First-principles data

chalcostibite CuSbS$_{2}$, platinum substitutional on copper, sublattice concentration 1/8
functional: r2SCAN+D3(BJ)
computed widest gap near the Fermi level: 0.513 eV
computed gap between filled and empty levels: 0.000 eV
experiment: CuSbS2 (Pnma): optical gap = 1.5 eV (surface oxidised to antimony oxide, optical measurements)

monoclinic WO$_{3}$ (space group P2$_{1}$/c), yttrium substitutional on tungsten (site 2 of 2), sublattice concentration 1/8
functional: evGW0@r2SCAN
remark: doubtful: the k-mesh, or the interpolation on it, may be too coarse
computed widest gap near the Fermi level: 1.624 eV
computed gap between filled and empty levels: 1.624 eV
experiment: undoped WO3 (P21/c): band gap = 2.6 eV (bulk)

wurtzite-stannite CdCu$_{2}$SiS$_{4}$
functional: TM
computed widest gap near the Fermi level: 1.244 eV
computed gap between filled and empty levels: 1.244 eV
experiment: band gap = 2.45 eV (wurtz-stannite, 300 K, indirect)

andalusite (Al$_{2}$SiO$_{5}$), antimony substitutional on silicon, sublattice concentration 1/4
functional: DD-RSH-CAM
remark: doubtful
computed widest gap near the Fermi level: 3.921 eV
experiment: undoped Al2SiO5 (andalusite, Pnnm): band gap = 9.2 eV (300 K, normal-incidence specular reflectance)

triclinic AlAg$_{2}$AsS$_{4}$ (space group P1)
functional: HSE06 hybrid DFT
computed widest gap near the Fermi level: 1.905 eV
computed gap between filled and empty levels: 1.905 eV

orthorhombic MoWSe$_{3}$Te (space group Pmm2)
functional: rVV10
computed widest gap near the Fermi level: 0.678 eV
computed gap between filled and empty levels: 0.678 eV

monoclinic InSc$_{2}$Y$_{3}$N$_{6}$ (space group P2/m)
functional: HSE06 hybrid DFT
computed widest gap near the Fermi level: 1.458 eV
computed gap between filled and empty levels: 1.458 eV

kawazulite (Bi$_{2}$Te$_{2}$Se), magnesium substitutional on bismuth, sublattice concentration 1/14
functional: vdW-DF-cx
computed widest gap near the Fermi level: 0.504 eV
computed gap between filled and empty levels: 0.000 eV
experiment: undoped Bi2Te2Se (kawazulite, rhombohedral tetradymite-type, R-3m): band gap = 0.28 eV (295 K, infrared transmission)

La3ScO6 (space group R-3)
functional: DD-RSH-CAM
computed widest gap near the Fermi level: 6.931 eV
computed gap between filled and empty levels: 6.931 eV

rhombohedral AlBiO$_{3}$, phosphorus substitutional on aluminum, 12.5% P-doped
functional: r2SCAN meta-GGA
computed widest gap near the Fermi level: 1.710 eV
computed gap between filled and empty levels: 1.710 eV

rhombohedral Sb$_{2}$Se$_{2}$Te (space group R3m)
functional: rVV10
computed widest gap near the Fermi level: 0.285 eV
computed gap between filled and empty levels: 0.285 eV

rhombohedral ZnGaInO$_{4}$ (space group R3m), gold substitutional on indium, sublattice concentration 1/4
functional: M06-SX
computed widest gap near the Fermi level: 2.308 eV
computed gap between filled and empty levels: 2.308 eV
net spin moment of the cell: 2 μB
largest spin moment on one atom: 0.976 μB
experiment: undoped ZnGaInO4 (R-3m): band gap = 3.5 eV (single crystal)

trigonal ZrCaTeO$_{6}$ (space group P312), nitrogen substitutional on oxygen, sublattice concentration 1/18
functional: r2SCAN meta-GGA
computed widest gap near the Fermi level: 1.789 eV
computed gap between filled and empty levels: 1.789 eV

tetragonal AgRbC$_{2}$ (space group P4/mmm)
functional: HSE06 hybrid DFT
computed widest gap near the Fermi level: 3.607 eV
computed gap between filled and empty levels: 3.607 eV

Sr3PbTe4 (space group P4/mmm), neutral Sr interstitial, 32-atom cell
functional: GW (G0W0@PBEsol)
computed widest gap near the Fermi level: 1.113 eV
computed gap between filled and empty levels: 1.113 eV

NpSeO$_{5}$, scandium substitutional on neptunium in a sheet, sublattice concentration 1/4
functional: HSE06 hybrid DFT
computed widest gap near the Fermi level: 2.487 eV
computed gap between filled and empty levels: 2.487 eV
net spin moment of the cell: 0.000 μB
largest spin moment on one atom: 0.000 μB